A 2D form of orthorhombic germanium selenide (4 layers) was studied in LDA, where its electron affinity χ equals 4.06 eV. In the lab, GeSe (Pnma) shows an electron affinity of 4.27 eV (ionisation energy less the band gap). The (010) surface of HfTiSe4 [Pc] (12.9 Å film) was studied in WC, where its electron affinity χ equals 5.20 eV. HfSnO4(100) [P-421m] (7.3 Å film) was studied in PBE, where its electron affinity χ equals 5.46 eV. Within r²SCAN+D4, a 2D form of ordered BiSbSe0.5Te2.5 is found to have an electron affinity χ of 4.35 eV. Within PBE, the (001) surface of HfO2 [Pbca] (15.3 Å film) is found to have an electron affinity χ of 3.44 eV. In the lab, HfO2 (phase not stated) shows an electron affinity of 2.7 eV. Within RPBE, the (001) surface of rock-salt YN [Fm-3m] (4.9 Å film) is found to have an electron affinity χ of 2.02 eV. Within HSE06, the (11-20) surface of CdHgSTe [R3m] (4.4 Å film) is found to have an electron affinity χ of 3.55 eV. chalcopyrite zinc tin antimonide(110) (4.4 Å film) was studied in PBE, where its electron affinity χ equals 4.25 eV. Within PBE+D3(BJ), ordered Sn0.5Ge0.5O2(001) [P-421m] (12.2 Å film) is found to have an electron affinity χ of 5.88 eV. Within PBE, monoclinic zinc tungstate(001) (7.5 Å film) is found to have an electron affinity χ of 4.82 eV. lanthanum copper oxyselenide(100) [P4/nmm] (4.0 Å film) was studied in r2SCAN, where its electron affinity χ equals 2.63 eV. Within LDA, a 2D form of Bi2Te2S [R-3m] (3 layers) is found to have an electron affinity χ of 4.90 eV. Within HSE06@PBE, a 2D form of Bi3SbS3Te3 [Pm] (1 layer) (remark: doubtful) is found to have an electron affinity χ of 4.57 eV. wurtzite gallium arsenide(11-20) (8.1 Å film) was studied in PBE, where its electron affinity χ equals 3.81 eV. Experiment gives GaAs (F-43m) an electron affinity of 4.07 eV (300 K). Within BLYP, ordered PbS0.5Se0.25Te0.25(11-20) [R3m] (8.8 Å film) is found to have an electron affinity χ of 3.07 eV. Within PBE+D3(BJ), the (010) surface of Mg3ZnO4 [C2/m] (7.6 Å film) is found to have an electron affinity χ of 3.40 eV. Within r2SCAN, Al3PAs2(100) [I-4m2] (5.9 Å film) is found to have an electron affinity χ of 5.10 eV. Na5LiC6(010) [Imm2] (18.2 Å film) was studied in LDA, where its electron affinity χ equals 1.76 eV. Within PBEsol, gallium phosphide(110) (11.5 Å film) is found to have an electron affinity χ of 4.31 eV. In experiments on the (110) surface of GaP (F-43m), the electron affinity is 3.45 eV (single crystal, (110) face, cleaved surface, approximate preliminary value, photoemission). Within r2SCAN, ordered Sr0.5Ca0.5TiO3(100) [I-42m] (5.4 Å film) is found to have an electron affinity χ of 2.16 eV. Within HSE06@PBE, a sheet of orthorhombic GeS [Pnma] (1 layer) is found to have an electron affinity χ of 3.00 eV. Experimentally, GeS (Pnma) has an electron affinity of 4.11 eV (photoemission ionisation energy minus band gap). Within HSE06@PBE, tetragonal rutile tin dioxide(100) (4.8 Å film) is found to have an electron affinity χ of 6.16 eV. Experiment gives SnO2 (P42/mnm) an electron affinity of 4.8 eV. A 2D form of ordered GeS0.5Se0.5 [Pmc21] (2 layers) was studied in HSE06, where its electron affinity χ equals 3.27 eV. CsGaS2-mC16(001) (8.3 Å film) was studied in HSE06, where its electron affinity χ equals 2.32 eV.